Calculated properties

Within HSE06, cassiterite (SnO2) (-1.2% biaxial strain in the (100) plane) (remark: without LO-TO splitting) is found to have a top optical phonon of 784 cm-1. Experiment gives unstrained SnO2 (rutile, P42/mnm) a highest zone-centre phonon of 779.5 cm⁻¹ (powder, 80 K, Raman spectroscopy).
orthorhombic BaSi2 in Pnma, no. 62 (+1% uniaxial strain along [001]) was studied in r2SCAN, where its lowest optical phonon at the zone centre (negative if imaginary) equals 54.14 cm⁻¹.
Within HISS, Ge2Sn4SiC in Amm2, no. 38 (+1.6% uniaxial strain along [100]) is found to have a volume of 24.6 Å³/atom.
Within PET-OMAD-S (machine-learned potential), SnCdRb2Cl6 in R-3, no. 148 is found to have an energy of formation of -1.47 eV/atom.
InCoMn2 in F-43m, no. 216 was studied in optPBE-vdW (remark: not the ground state), where its net moment equals 1.97 μB/atom. In the lab, it shows a saturation moment per atom of 0.475 μB (polycrystal, 5 K, SQUID).
ZrRuTe in F-43m was studied in N12 (remark: without LO-TO splitting), where its top optical phonon equals 224 cm-1.
Within rev-vdW-DF2, Pd2PtSc in P4/mmm, no. 123 is found to have a lowest optical phonon at the zone centre (negative if imaginary) of 124.6 cm⁻¹.
Within PBEsol, ordered PdIn0.5Ga0.5 in P4/mmm, no. 123 is found to have a lowest optical phonon at the zone centre (negative if imaginary) of 78.46 cm⁻¹, a resistivity from phonons at 300 K (in the basal plane) of 17.66 μΩ cm, a resistivity from phonons at 300 K (along c) of 18.91 μΩ cm, an electron-phonon coupling constant λ of 0.765 and an electrons' mean free path at 300 K of 5.445 nm.
ordered Hf0.5Ti0.5RhAs in P-4m2, no. 115 was studied in PET-OMAD-S (machine-learned potential), where its highest zone-centre vibration of the computed cell equals 264.1 cm⁻¹ and its energy of mixing from TiRhAs and HfRhAs in the F-43m structure equals 6.532 meV/atom.
W3Ta2CN4 in P3m1, no. 156 was studied in MACE-MPA-0 (machine-learned potential), where its lowest optical phonon at the zone centre (negative if imaginary) equals 53.40 cm⁻¹.
HgRbLiTe in F-43m, no. 216 was studied in SCAN, where its computed smallest direct gap equals 1.803 eV.
AlLa2CaO in P4/mmm, no. 123 was studied in LAK, where its energy of formation equals -1.47 eV/atom.